## Sr3Ag2Mg2P4 (P-3m1)
PET-OMat-S (machine-learned potential) results
remark: without LO-TO splitting
highest optical phonon frequency at Γ: 329 cm-1

## B2NP (R3m, no. 160)
r2SCAN results
remark: without LO-TO splitting
highest optical phonon frequency at Γ: 988 cm-1

## ScZrN2 (P4/mmm), -1% uniaxial strain along [110]
optPBE-vdW results
remark: without LO-TO splitting
highest optical phonon frequency at Γ: 512 cm-1

## Pd2Ta3 (I4/mmm, no. 139), +2% biaxial strain in the (001) plane, other dimensions held
EAM (force field) results
remark: without LO-TO splitting
highest optical phonon frequency at Γ: 144 cm-1

## HfInTiZn (P4mm, no. 99)
r2SCAN results
remark: without LO-TO splitting
highest optical phonon frequency at Γ: 225 cm-1

## PtS4Se2Ti2 (P3m1, no. 156)
rVV10 results
remark: without LO-TO splitting
highest optical phonon frequency at Γ: 339 cm-1

## GaVO4 (Cmcm)
PET-OMAD-S (machine-learned potential) results
remark: without LO-TO splitting
highest optical phonon frequency at Γ: 942 cm-1

## AgBiBr6Na2 (R3, no. 146)
r2SCAN results
remark: without LO-TO splitting
highest optical phonon frequency at Γ: 160 cm-1

## AsBiFr4Sb4 (Fmm2, no. 42)
PET-MAD-S 1.6 (machine-learned potential) results
remark: without LO-TO splitting
highest optical phonon frequency at Γ: 228 cm-1

## open-framework Si (Si24) (Cmcm), +1% biaxial strain in the (010) plane, other dimensions held
PBEsol results
remark: without LO-TO splitting
highest optical phonon frequency at Γ: 515 cm-1
measured: unstrained Si (diamond, Fd-3m): highest zone-centre phonon = 521 cm⁻¹ (Raman scattering)

## NbO (niobium monoxide) (Pm-3m, no. 221), +1% uniaxial strain along [111], other dimensions held
HSE06 results
remark: without LO-TO splitting
highest optical phonon frequency at Γ: 498 cm-1

## Au2HgScSi2 (P-6m2, no. 187), +3% biaxial strain in the (0001) plane
r2SCAN results
remark: without LO-TO splitting
highest optical phonon frequency at Γ: 285 cm-1

## GaInSSe2 (Cc, no. 9)
PBEsol results
remark: without LO-TO splitting
highest optical phonon frequency at Γ: 370 cm-1

## AlCaPt2Sr (Imm2, no. 44)
PBEsol results
remark: without LO-TO splitting
highest optical phonon frequency at Γ: 334 cm-1

## Ti6GaSn2 (P-62m)
PET-MAD-S 1.6 (machine-learned potential) results
remark: without LO-TO splitting
highest optical phonon frequency at Γ: 307 cm-1

## Sr2H2BrI (P4mm)
PET-MAD-S 1.6+D3(BJ) (machine-learned potential) results
remark: without LO-TO splitting
highest optical phonon frequency at Γ: 918 cm-1

## F6RbScSn (P1, no. 1)
PBEsol results
remark: without LO-TO splitting
highest optical phonon frequency at Γ: 562 cm-1

## MoTe8W3 (P-6m2, no. 187)
rVV10 results
remark: without LO-TO splitting
highest optical phonon frequency at Γ: 258 cm-1

## HfS6TiZr (Cm, no. 8), +2.4% uniaxial strain along [010], other dimensions held
r2SCAN+D3(BJ) results
remark: without LO-TO splitting
highest optical phonon frequency at Γ: 351 cm-1

## D03-ordered triiron aluminide, +2% biaxial strain in the (001) plane
HSE06 results
remark: doubtful: the run may have ended in a false, metastable or unconverged electronic or spin state; without LO-TO splitting
highest optical phonon frequency at Γ: 343 cm-1

## NbS3TeW (P3m1, no. 156)
r2SCAN+D3(BJ) results
remark: without LO-TO splitting
highest optical phonon frequency at Γ: 397 cm-1

## Ga3InN4 (Pmm2, no. 25)
PBEsol results
remark: without LO-TO splitting
highest optical phonon frequency at Γ: 667 cm-1

## Al4S4SeTe (Cm, no. 8), -4.5% biaxial strain in the (100) plane, other dimensions held
HSE06+D3(BJ) results
remark: without LO-TO splitting
highest optical phonon frequency at Γ: 561 cm-1

## Mg2Pb3S3Se2 (R-3m), -2% biaxial strain in the (10-10) plane
MACE-MPA-0 (machine-learned potential) results
remark: without LO-TO splitting
highest optical phonon frequency at Γ: 290 cm-1

## AgSe2Y (P-3m1, no. 164)
r2SCAN results
remark: without LO-TO splitting
highest optical phonon frequency at Γ: 205 cm-1

## AgSbSe (C2/m), on the lattice of AgSbTe
r2SCAN results
remark: doubtful: a control may not isolate what it is meant to, or may not be quite as described; without LO-TO splitting
highest optical phonon frequency at Γ: 180 cm-1

## Au2InSb2Sn (R3m, no. 160)
PET-OMat-S (machine-learned potential) results
remark: without LO-TO splitting
highest optical phonon frequency at Γ: 117 cm-1

## Cd4MgS5 (R3m, no. 160), -3.6% biaxial strain in the (11-20) plane, other dimensions held
PET-MAD-S 1.6 (machine-learned potential) results
remark: without LO-TO splitting
highest optical phonon frequency at Γ: 407 cm-1

## InSb2Te (P-1)
PBEsol results
remark: without LO-TO splitting
highest optical phonon frequency at Γ: 153 cm-1

## MnTe (F-43m)
PET-OMat-S (machine-learned potential) results
remark: without LO-TO splitting
highest optical phonon frequency at Γ: 172 cm-1
measured: MnTe (F-43m): highest zone-centre phonon = 190 cm⁻¹ (film, 17 K, Raman scattering)

## AsIn7N2P4 (R3m, no. 160)
r2SCAN results
remark: without LO-TO splitting
highest optical phonon frequency at Γ: 516 cm-1

## Rh2ScZr (Fm-3m, no. 225)
rev-vdW-DF2 results
remark: without LO-TO splitting
highest optical phonon frequency at Γ: 242 cm-1